First-principles data

Within PBE, TiHfCN in R3m, No. 160 is found to have an atomic volume of 11.0 Å³ per atom.
Co2HfSi2 in I4/mmm, No. 139 was studied in PET-OMAD-S (machine-learned potential), where its atomic volume equals 13.0 Å³ per atom.
Within PBEsol, Al2Ga2NP3 in R3m, No. 160 is found to have an atomic volume of 18.1 Å³ per atom.
AgCuAs2S2 in Pmc21 was studied in PBEsol, where its atomic volume equals 20.7 Å³ per atom.
Within PET-OMat-S (machine-learned potential), Cd2PCl in R3m, No. 160 (+0.8% biaxial strain in the (0001) plane) is found to have an atomic volume of 29.7 Å³ per atom.
NbN in I41md, No. 109 (-2.25% biaxial strain in the (001) plane) was studied in PET-OMAD-S (machine-learned potential), where its atomic volume equals 10.3 Å³ per atom. When unstrained NbN (Fm-3m) is measured, the volume is 10.47 Å³/atom (diffraction).
Within PBEsol, zinc-blende Si0.5Sn0.5 is found to have an atomic volume of 26.9 Å³ per atom.
Sn2Ge3Si3 in P3m1 (at 4 GPa) was studied in rev-vdW-DF2, where its atomic volume equals 23.7 Å³ per atom.
Within PBE, Ti2CuAl in Pmmm is found to have an atomic volume of 15.3 Å³ per atom.
Within MACE-MPA-0 (machine-learned potential), AgCuIn in P3m1, No. 156 is found to have an atomic volume of 18.4 Å³ per atom.
Sc2InAl3Mg3O12 in Cm (+0.5% biaxial strain in the (001) plane) was studied in PET-OMat-S (machine-learned potential), where its atomic volume equals 11.3 Å³ per atom.
Pb2ZrSnO6 in Cm was studied in SevenNet-l3i5 (machine-learned potential), where its atomic volume equals 14.9 Å³ per atom.
VNbTa2Si2 in Amm2 (at 6 GPa) was studied in rSCAN, where its atomic volume equals 15.2 Å³ per atom.
CuAu2Sb2 in I4/mmm, No. 139 was studied in PBEsol, where its atomic volume equals 21.3 Å³ per atom.
Within LDA, Ga2BP3 in Cc, No. 9 is found to have an atomic volume of 16.4 Å³ per atom.
Within SevenNet-l3i5 (machine-learned potential), Zn3SeTe2 in I-4m2, No. 119 is found to have an atomic volume of 27.5 Å³ per atom.
Within r2SCAN+rVV10, Ru5Rh in P-3m1, No. 164 (-2.4% biaxial strain in the (0001) plane) is found to have an atomic volume of 13.0 Å³ per atom.
InBeN in P21/c, No. 14 was studied in PET-MAD-S 1.6 (machine-learned potential), where its atomic volume equals 13.7 Å³ per atom.
Within PBE, PtNi3AuZn3 in P-4m2, No. 115 (-1.6% biaxial strain in the (100) plane) is found to have an atomic volume of 13.2 Å³ per atom.
galena (PbS) was studied in PBEsol, where its atomic volume equals 25.7 Å³ per atom. In the lab, it shows a volume of 25.98 Å³/atom (200 K, diffraction).
Within PBE, wurtzite HgTe in P63mc, No. 186 is found to have an atomic volume of 35.5 Å³ per atom. When HgTe (F-43m) is measured, the volume is 33.85 Å³/atom (diffraction).
Ti2CN in R-3m, No. 166 (at 5 GPa) was studied in PBEsol, where its atomic volume equals 9.4 Å³ per atom.
CoNiAl in Cm, No. 8 (-1% biaxial strain in the (001) plane) was studied in PET-OMat-S (machine-learned potential), where its atomic volume equals 11.5 Å³ per atom.
Within PET-MAD-S 1.6 (machine-learned potential), SnC in R3m is found to have an atomic volume of 16.1 Å³ per atom.
Within PBE, FeBi in Cmcm, No. 63 (remark: not the ground state) is found to have an atomic volume of 20.7 Å³ per atom.
Within r2SCAN, TiMo4 in R-3m, No. 166 (at 4 GPa) is found to have an atomic volume of 15.9 Å³ per atom.
SiC2 in P-3m1, No. 164 (-1% biaxial strain in the (0001) plane) was studied in r2SCAN, where its atomic volume equals 9.0 Å³ per atom.
LiCuCoF6 in Cmm2 was studied in PBE+U, where its atomic volume equals 11.1 Å³ per atom.
Within MACE-MPA-0 (machine-learned potential), ordered ZnSe0.5Te0.5 in P2, No. 3 is found to have an atomic volume of 24.0 Å³ per atom.
SnHfO4 in P-421m, No. 113 (-1.5% uniaxial strain along [110]) was studied in PBEsol, where its atomic volume equals 12.2 Å³ per atom.
Within PBE+D3(BJ), In2AlSb3 in P3m1, No. 156 is found to have an atomic volume of 33.1 Å³ per atom.
NaCl-type CsI (-1.5% biaxial strain in the (001) plane) was studied in PET-MAD-S 1.6 (machine-learned potential), where its atomic volume equals 56.9 Å³ per atom. In experiments on unstrained CsI (Pm-3m), the volume is 47.62 Å³/atom (diffraction).